DFT results

We ran SG4 on WN (space group No. 62) and found that its atomic volume is 10.0 Å^3/atom. When WN (P-6m2) is measured, the volume is 10.23 Å³/atom (diffraction).